Computed values

Within B1WC, Sn substituting for Ta in monoclinic LaTaO4 (space group P21/c) (1 in 4) is found to have a computed largest gap near EF of 4.290 eV, a computed E_gap (HOMO-LUMO) of 0.000 eV, a total spin magnetic moment of the cell of 1 μB and a maximum atom-resolved spin moment of 0.218 μB. The neutral selenium self-interstitial in bismuth selenide (Bi2Se3) (space group No. 167) (30-atom cell) was studied in r2SCANh, where its computed largest gap near EF equals 1.268 eV and its computed E_gap (HOMO-LUMO) equals 1.268 eV. Experiment gives undoped Bi2Se3 (trigonal layered, R-3m) a band gap of 0.2 eV (optical measurement). Li2CaMgCl6 (space group No. 146) was studied in AM05, where its computed largest gap near EF equals 5.642 eV and its computed E_gap (HOMO-LUMO) equals 5.642 eV. Within DFT-PBEsol, a substitutional vanadium impurity at the chromium site in strontium chromate (SrCrO4) (space group No. 88) (25% V) is found to have a computed largest gap near EF of 2.235 eV and a computed E_gap (HOMO-LUMO) of 0.000 eV. In experiments on undoped SrCrO4 (P21/c), the band gap is 2.44 eV. Within DFT (LDA), GST124 (GeSb2Te4) (space group No. 160) is found to have a computed largest gap near EF of 0.264 eV and a computed E_gap (HOMO-LUMO) of 0.264 eV. Within DFT-HSE06, a substitutional gallium impurity at the germanium site (site 2 of 2) in ordered Sn0.25Ge0.75O2 (space group No. 5) (1 in 6) is found to have a computed largest gap near EF of 3.667 eV, a computed E_gap (HOMO-LUMO) of 0.426 eV, a total spin magnetic moment of the cell of 1 μB and a maximum atom-resolved spin moment of 0.268 μB. Within B3PW91, a substitutional bromine impurity at the oxygen site (site 1 of 2) in nickel metaborate (NiB2O4) (space group No. 15) (3.12% Br) (remark: not the ground state) is found to have a computed largest gap near EF of 1.954 eV, a computed E_gap (HOMO-LUMO) of 0.872 eV, a total spin magnetic moment of the cell of 15 μB and a maximum atom-resolved spin moment of 1.727 μB. A substitutional phosphorus impurity at the selenium site (site 2 of 3) in La3MnGaSe7 (space group No. 173) (1 in 28) was studied in DFT-HSE06 (remark: not the ground state), where its computed largest gap near EF equals 1.917 eV, its computed E_gap (HOMO-LUMO) equals 0.423 eV, its total spin magnetic moment of the cell equals 19 μB and its maximum atom-resolved spin moment equals 4.460 μB. A substitutional germanium impurity at the oxygen site (site 1 of 3) in α-molybdenum trioxide (space group No. 62) (4.17% Ge) was studied in rVV10 (remark: doubtful: the cell isn't fully relaxed), where its computed largest gap near EF equals 1.055 eV and its computed E_gap (HOMO-LUMO) equals 0.000 eV. Experiment gives undoped MoO3 (orthorhombic alpha-MoO3, Pnma) a band gap of 3.2 eV. A substitutional germanium impurity at the oxygen site in wurtzite beryllium oxide (space group No. 186) (1 in 24) was studied in r2SCAN-L, where its computed largest gap near EF equals 3.350 eV and its computed E_gap (HOMO-LUMO) equals 1.151 eV. When undoped BeO (wurtzite, P63mc) is measured, the band gap is 10.6 eV. CsAgAu2Se2 (space group No. 12) was studied in DFT-HSE06, where its computed largest gap near EF equals 2.338 eV and its computed E_gap (HOMO-LUMO) equals 2.338 eV. A neutral Bi vacancy (site 2 of 3) in Ba5Bi3O (space group Fmmm) (36-atom cell) was studied in AM05, where its computed largest gap near EF equals 0.261 eV. Within HISS, Ca2HgBr6 (space group No. 12) is found to have a computed largest gap near EF of 3.525 eV and a computed E_gap (HOMO-LUMO) of 3.525 eV. Cd4AlZn7S12 (space group No. 156) (middle pair) was studied in DFT-PBEsol, where its computed largest gap near EF equals 1.168 eV and its computed E_gap (HOMO-LUMO) equals 0.000 eV. Fe3Al2Si3 (space group No. 2) was studied in DFT-HSE06, where its computed largest gap near EF equals 0.984 eV and its computed E_gap (HOMO-LUMO) equals 0.984 eV. When it is measured, the band gap is 0.18 eV (polycrystal, Arrhenius plot of resistivity). Within evGW@r2SCAN, a neutral Al-on-In antisite in InGa2AlAs4 (space group Pmm2) (32-atom cell) is found to have a computed largest gap near EF of 1.458 eV and a computed E_gap (HOMO-LUMO) of 1.458 eV.